Calculated properties

* YCoGe in P4/nmm: hybrid DFT (HSE06) computed energy band gap 0.00 eV; vs measured: YCoGe (Pnma): band gap 0 eV (a metal, no gap)
* titanite-type CaGe2O5 in C2/c, monoclinic, under biaxial strain of +2% in the (001) plane, other dimensions fixed: hybrid DFT (HSE06) computed energy band gap 4.27 eV
* Be8SeO7 in P3m1, trigonal: DD-r2SCANH computed energy band gap 7.09 eV
* wolframite-type magnesium tungsten oxide, under biaxial strain of +1.6% in the (001) plane, other dimensions fixed: hybrid DFT (HSE06) computed energy band gap 4.82 eV; vs measured: unstrained MgWO4 (wolframite, monoclinic, P2/c): band gap 4.06 eV
* CaSrGe in F-43m: HSEsol computed energy band gap 0.89 eV
* FeIr2Rh2 in Cm: hybrid DFT (HSE06) (remark: not the ground state) computed energy band gap 0.00 eV
* SnHgNa2Cl6 in R3, rhombohedral: optB88-vdW computed energy band gap 1.67 eV
* ZnAlSbTe in R3m, -1% uniaxial strain along [1-100]: DFT (r2SCAN) computed energy band gap 1.59 eV
* Nb2SrBa3O9 in P-3m1, trigonal: hybrid DFT (HSE06) computed energy band gap 4.55 eV
* PbAgBr3 in Pm, monoclinic, (001) in-plane biaxial strain of +2.4%: sX-LDA computed energy band gap 3.33 eV
* Ga2In5N7 in R3m, rhombohedral: hybrid DFT (HSE06) computed energy band gap 0.79 eV
* ZnHfN2 in R-3m: DD-r2SCANH computed energy band gap 2.37 eV
* ZnHg2PbTe4 in P3m1, trigonal: r2SCAN0 (remark: doubtful: the step to a band edge, which was taken from another method's bands, may not hold here) computed energy band gap 1.52 eV
* HgTi2Br4 in C2/m, monoclinic: hybrid DFT (HSE06) computed energy band gap 0.71 eV
* SnPbSSe in R3m, rhombohedral: TASK computed energy band gap 0.66 eV
* GaSc7N8 in I4/mmm, tetragonal: HSEsol computed energy band gap 1.05 eV
* Sr3BaS4 in P4/mmm, tetragonal: hybrid DFT (HSE06) computed energy band gap 3.29 eV
* Na2Al2SSe3 in C2, on the lattice of Ag2Al2SSe3: DFT (LDA) computed energy band gap 3.03 eV
* AuAgCs3Cl2Br3 in I4mm, tetragonal: DFT (r2SCAN) computed energy band gap 1.88 eV
* CGe2Si2 in R3m: HISS computed energy band gap 0.00 eV
* CaPb2Br5Cl in Cm: r2SCAN50 computed energy band gap 6.56 eV
* Y2CBr2 in R-3m, rhombohedral, +3.6% [11-20]/[0001] shear strain: HSE06+D3 computed energy band gap 1.62 eV
* Cu2NiPt in Pmm2, orthorhombic: r2SCAN-L computed energy band gap 0.00 eV
* Ca4GeSe5 in I4, tetragonal: HISS+SOC computed energy band gap 3.15 eV